Calculated properties

Pb2NbSnO6 (P4/mmm) (at 2.5 GPa) was studied in DFT (PBE), where its lattice parameter a equals 4.108 angstrom, its c-axis length equals 8.209 angstrom, its ρ equals 8.654 g/cm³, its average nearest-neighbor distance equals 2.196 angstrom and its mean distance between the niobium site and the 6 closest atoms equals 2.028 angstrom.
Ta2N2PCl (Pc) was studied in DFT (PBE), where its lattice parameter a equals 6.012 angstrom, its b-axis length equals 5.333 angstrom, its c-axis length equals 5.563 angstrom, its ρ equals 8.692 g/cm³, its average nearest-neighbor distance equals 2.224 angstrom and its β (conventional cell) equals 102.1 deg.
Within DFT (PBEsol), Na2Li2SSe (R3m) is found to have a lattice parameter a of 4.450 angstrom, a c-axis length of 21.75 angstrom, a ρ of 2.282 g/cm³ and an average nearest-neighbor distance of 2.683 angstrom.
Within DFT (PBEsol), Fe$_2$PtNi (P4mm) is found to have a lattice parameter a of 2.610 angstrom, a c-axis length of 21.45 angstrom, a ρ of 12.46 g/cm³, an average nearest-neighbor distance of 2.527 angstrom, a shortest Fe nearest-neighbour distance of 2.481 angstrom and a d$_{max}$ from Fe to its first coordination shell of 2.658 angstrom.
Within DFT (PBEsol), NiW (Pmm2) (-1.5% (001) biaxial strain) is found to have a lattice parameter a of 2.594 angstrom, a b-axis length of 3.640 angstrom, a c-axis length of 8.212 angstrom, a ρ of 15.58 g/cm³, an average nearest-neighbor distance of 2.550 angstrom and a shortest Ni nearest-neighbour distance of 2.511 angstrom.
Within DFT (r2SCAN), CdZnSn$_2$O$_6$ (R3) (-0.5% strain applied along the [11$\bar{2}$0] axis) is found to have a lattice parameter a of 5.415 angstrom, a c-axis length of 14.49 angstrom, a ρ of 6.949 g/cm³, an average nearest-neighbor distance of 2.063 angstrom, a shortest Sn nearest-neighbour distance of 2.034 angstrom and a d$_{max}$ from Sn to its first coordination shell of 2.137 angstrom.
Within DFT (PBE), Sn$_8$S$_2$Se$_3$Te$_3$ (Pmm2) (-1% (010) biaxial strain) is found to have a lattice parameter a of 4.303 angstrom, a b-axis length of 8.746 angstrom, a c-axis length of 12.45 angstrom, a ρ of 5.790 g/cm³, an average nearest-neighbor distance of 2.890 angstrom and a shortest Te nearest-neighbour distance of 3.024 angstrom.
Within DFT (PBE), Mg$_4$ZnO$_5$ (I4/mmm) is found to have a lattice parameter a of 3.018 angstrom, a c-axis length of 21.32 angstrom, a ρ of 4.147 g/cm³ and an average nearest-neighbor distance of 2.121 angstrom.
Within DFT (PBE), Ca$_2$WMoO$_8$ (C2) is found to have a lattice parameter a of 11.44 angstrom, a b-axis length of 6.560 angstrom, a c-axis length of 4.971 angstrom, a ρ of 4.732 g/cm³, an average nearest-neighbor distance of 1.912 angstrom and a β (conventional cell) of 113.4 deg.
B$_4$NPAs$_2$ (Pmm2) was studied in PBE+D3(BJ) (remark: doubtful: the k-mesh, or the interpolation on it, may be too coarse), where its lattice parameter a equals 3.128 angstrom, its c-axis length equals 5.462 angstrom, its shortest P nearest-neighbour distance equals 1.766 angstrom and its d$_{max}$ from P to its first coordination shell equals 1.781 angstrom.
Within rev-vdW-DF2, In$_2$B$_3$N$_5$ (Fmm2) (external pressure of 0.5 GPa) is found to have a lattice parameter a of 6.233 angstrom, a b-axis length of 14.25 angstrom, a c-axis length of 5.135 angstrom, a ρ of 4.838 g/cm³ and an average nearest-neighbor distance of 1.574 angstrom.
W$_2$Mo$_2$S$_5$Te$_3$ (Cm) was studied in PBE+D3(BJ), where its lattice parameter a equals 15.86 angstrom, its b-axis length equals 3.284 angstrom, its c-axis length equals 11.24 angstrom, its ρ equals 7.335 g/cm³, its average nearest-neighbor distance equals 2.478 angstrom and its β (conventional cell) equals 121.5 deg.
NiCuAl$_2$ (P4/mmm) was studied in DFT (PBE), where its lattice parameter a equals 2.928 angstrom, its c-axis length equals 5.919 angstrom, its ρ equals 5.768 g/cm³, its average nearest-neighbor distance equals 2.526 angstrom, its shortest Ni nearest-neighbour distance equals 2.506 angstrom and its d$_{max}$ from Ni to its first coordination shell equals 2.506 angstrom.
Na$_2$H$_4$NiSe$_2$O$_{10}$ (P$\bar{1}$) was studied in DFT (PBE), where its lattice parameter a equals 5.585 angstrom, its b-axis length equals 6.011 angstrom, its c-axis length equals 7.326 angstrom, its ρ equals 3.332 g/cm³, its average nearest-neighbor distance equals 1.556 angstrom and its shortest Se nearest-neighbour distance equals 1.652 angstrom. Experimentally, it has a = 5.912, b = 7.182, c = 5.511 Å (structure determination, on the paper's own axes).
ZrNbTi2Si4 (Pmmm) (at 2.5 GPa) was studied in DFT (r2SCAN), where its lattice parameter a equals 3.646 angstrom, its b-axis length equals 4.472 angstrom, its c-axis length equals 7.570 angstrom, its ρ equals 5.277 g/cm³, its average nearest-neighbor distance equals 2.597 angstrom and its mean distance between the zirconium site and the 12 closest atoms equals 2.854 angstrom.
Al2NP (P3m1) (at 5 GPa) was studied in DFT (LDA), where its lattice parameter a equals 3.388 angstrom, its c-axis length equals 5.676 angstrom, its ρ equals 2.913 g/cm³, its average nearest-neighbor distance equals 1.992 angstrom, its shortest P nearest-neighbour distance equals 2.211 angstrom and its d$_{max}$ from P to its first coordination shell equals 2.313 angstrom.
Zr$_2$Fe$_2$AsI (R3m) (external pressure of 5 GPa) was studied in DFT (PBE), where its lattice parameter a equals 4.175 angstrom, its c-axis length equals 20.60 angstrom, its ρ equals 7.946 g/cm³, its average nearest-neighbor distance equals 2.506 angstrom, its shortest I nearest-neighbour distance equals 2.568 angstrom and its d$_{max}$ from I to its first coordination shell equals 2.587 angstrom.
Ga$_5$P$_4$As (R3m) (-1.6% strain applied along the [1$\bar{1}$00] axis) was studied in DFT (PBEsol), where its lattice parameter a equals 3.835 angstrom, its c-axis length equals 47.59 angstrom, its ρ equals 4.452 g/cm³, its average nearest-neighbor distance equals 2.355 angstrom, its shortest Ga nearest-neighbour distance equals 2.350 angstrom and its d$_{max}$ from Ga to its first coordination shell equals 2.441 angstrom.
Within PBE+D3(BJ), Bi$_2$STe$_2$ (R3m) is found to have a lattice parameter a of 4.259 angstrom, a c-axis length of 29.06 angstrom, a ρ of 7.693 g/cm³ and an average nearest-neighbor distance of 2.967 angstrom. Experimentally, Bi2STe2 (tetradymite, R-3m) has a density of 7.3 g/cm³.
Within DFT (PBEsol), HfZrTiN3 (P3m1) (+1.6% uniaxial strain along [11-20]) is found to have a lattice parameter a of 3.142 angstrom, a c-axis length of 7.599 angstrom, a ρ of 9.108 g/cm³, an average nearest-neighbor distance of 2.185 angstrom, a shortest N nearest-neighbour distance of 2.134 angstrom and a d$_{max}$ from N to its first coordination shell of 2.294 angstrom.
Within PBE+D3(BJ), W$_3$MoS$_6$Se$_2$ (Imm2) (-2% (010) biaxial strain) is found to have a lattice parameter a of 3.121 angstrom, a b-axis length of 24.84 angstrom, a c-axis length of 5.398 angstrom, a ρ of 7.919 g/cm³, an average nearest-neighbor distance of 2.414 angstrom and a shortest S nearest-neighbour distance of 2.388 angstrom.
Pd4SiGe3 (P21/m) (at 3 GPa) was studied in DFT (r2SCAN), where its lattice parameter a equals 5.706 angstrom, its b-axis length equals 3.489 angstrom, its c-axis length equals 12.44 angstrom, its ρ equals 9.004 g/cm³, its average nearest-neighbor distance equals 2.470 angstrom and its shortest Si nearest-neighbour distance equals 2.418 angstrom.
W3Mo2N5 (Cm) (+1% biaxial strain in the (100) plane) was studied in DFT (r2SCAN), where its lattice parameter a equals 7.498 angstrom, its b-axis length equals 2.888 angstrom, its c-axis length equals 10.06 angstrom, its ρ equals 13.15 g/cm³, its average nearest-neighbor distance equals 2.144 angstrom and its shortest N nearest-neighbour distance equals 2.134 angstrom.
Within DFT (PBE), In$_3$GaAs$_4$ (P$\bar{4}$3m) is found to have a lattice parameter a of 6.080 angstrom, a ρ of 5.273 g/cm³ and an average nearest-neighbor distance of 2.581 angstrom.